Calculated properties

## monoclinic Cu2HgGeSe2S2 in C2, #5, interstitial N atom (N_i)
the study of a defect (r2SCAN, against HSE06's band edges) results
defect's formation energy in mid-gap, under the growth that favours it: 3.69 eV
interstitial's formation energy in mid-gap, from its element: 2.66 eV

## orthorhombic NaRu2O4 (sodium ruthenium oxide) in Pnma, #62, (011) face
DFT-r2SCAN results
surface energy: 1.32 J/m2

## YbBr2 in Pbca
DFT-r2SCAN results
density: 6.25 g/cm³
energy above competing phases: 29 meV/atom
cohesive energy: 3.73 eV/atom

## tetragonal Ti3B2 (titanium boride) in P4/mbm, #127, (101) face
DFT-r2SCAN results
surface energy: 2.71 J/m2

## tetragonal NbZn5 intermetallic in P4/mmm, #123, (001) face, sites: 2
RPA, on RPBE's structures results
adsorption energy of CO in the RPA: -0.25 eV

## Ca2MgGe2 in C2/m
DFT-r2SCAN results
volume: 24.0 Å³/atom

## orthorhombic Bi2Te2S in Pnma, #62
the study of doping limits (r2SCAN+rVV10, against HSE06's band edges) results
n-type doping limit below the conduction-band bottom: -0.20 eV
p-type doping limit above the valence-band top: 0.18 eV
higher doping limit: 0.18 eV

## tetragonal Ba3In2O5F2 in I4/mmm, #139
HSE06 with spin-orbit coupling where it matters, over all directions results
mean electron effective mass: 0.36 m_e

## Cd2Mn3O8 in C2/m, (100) surface
DFT-r2SCAN results
remark: on (100), C next to Cd, H to O
energy of CH4's fragments side by side in r2SCAN: 0.25 eV

## hexagonal ZrAuAl intermetallic in P63mc, #186
DFT-r2SCAN results
volume: 18.8 Å³/atom

## PtAs in P63/mmc, (11-20) surface
DFT-r2SCAN results
work function: 4.98 eV

## cubic Ti(CO3)2 (titanium(IV) carbonate) in Pa-3, #205
DFT-r2SCAN results
net magnetic moment: 0.00 μB/atom

## rhombohedral ScFeCo2 intermetallic in R-3m, #166
DFT-r2SCAN results
formation energy: -0.23 eV/atom

## cubic Ni3IrSi8 (nickel iridium silicide) in Pm-3m, #221, (210) face, non-spin-polarized
RPBE results
surface energy: 1.20 J/m2

## rhombohedral Ca2IrB (calcium iridium boride) in R3m, #160
r2SCAN+rVV10 results
volume: 22.3 Å³/atom

## monoclinic Ag8Zn4Sc3MoF28 in Pm, #6
DFT-r2SCAN results
volume: 13.9 Å³/atom

## ZnRuO4 in P2/c, (010) surface
DFT-r2SCAN results
surface energy: 0.59 J/m2

## tetragonal MnFe7 intermetallic in I4/mmm, #139, interstitial Li atom (Li_i)
DFT-r2SCAN results
binding energy of one added Li atom: -3.35 eV
voltage for one added Li atom: -3.35 V
volume that one added Li atom takes up: 15.2 Å³
change of the cell's net moment with one Li atom added: 0.66 μB

## Tl2Hg3S4 in C2/c
DFT-HSE06 results
calculated least direct gap: 2.38 eV
calculated band gap with spin-orbit coupling: 2.23 eV
experimental value: optical gap = 2.05 eV (at an unstated temperature)

## Sr6HfO8 in Fm-3m
G₀W₀@r2SCAN (with r2SCAN's spin-orbit coupling added) results
calculated least direct gap by G0W0 with spin-orbit coupling: 5.77 eV
calculated excess of the least direct gap over the band gap by G0W0 with spin-orbit coupling: 0.00 eV

## orthorhombic CO (carbon monoxide) in Pnma, #62, (011) face
r2SCAN+rVV10 results
surface energy: 0.05 J/m2

## orthorhombic TaFeGe (tantalum iron germanide) in Pnma, #62, (101) face
DFT-r2SCAN results
adsorption energy of whole H2 in r2SCAN: -0.50 eV

## tetragonal SrMnGe (strontium manganese germanide) in P4/nmm, #129
DFT-r2SCAN results
volume: 24.1 Å³/atom
experimental value: volume = 24.26 Å³/atom (diffraction)

## orthorhombic MoIr2 intermetallic in Cmcm, #63, (001) face
DFT-r2SCAN results
work function: 5.09 eV

## orthorhombic Pr2Au5Zn5 intermetallic in Pmmm, #47
r2SCAN+rVV10 results
density: 11.72 g/cm³
energy above competing phases: 11 meV/atom
states at Fermi level: 0.48 per eV per atom

## NaZr4Se8 in R-3m
r2SCAN+rVV10 results
formation energy: -1.57 eV/atom

## monoclinic ordered PbHf0.5Zr0.5O3 in Cm, #8
DFT-r2SCAN results
volume: 14.5 Å³/atom

## rhombohedral ordered Hf0.5Ti0.5C in R-3m, #166, interstitial F atom (F_i)
DFT-r2SCAN results
remark: with one C atom pushed out of its site, with the framework broken
binding energy of one added F atom: 1.47 eV

## tetragonal In2SnTe (indium tin telluride) in I-42d, #122
DFT-r2SCAN results
net magnetic moment: 0.00 μB/atom

## orthorhombic Ba2DyCu2CoO7 in Ima2, #46
DFT-r2SCAN results
mean surface energy of the equilibrium shape: 0.98 J/m²
share of the equilibrium shape on its main form of face: 42 %
flatness of the equilibrium shape: 1.01
elongation of the equilibrium shape: 1.02
sphericity of the equilibrium shape: 0.95
formation energy of a 5 nm particle: -2.070 eV per atom

## W2NCl9 in P21/c, interstitial H
r2SCAN+rVV10, against HSE06's band edges results
defect's deepest level, from the nearer band edge: 1.01 eV
defect's donor level, below the conduction-band bottom: 1.01 eV
formation energy of interstitial H⁺ at the valence-band top: -1.26 eV

## tetragonal HfRhCu2 intermetallic in I4/mmm, #139
DFT-r2SCAN results
density: 11.93 g/cm³
energy above competing phases: -5 meV/atom
cohesive energy: 5.38 eV/atom
states at Fermi level: 0.32 per eV per atom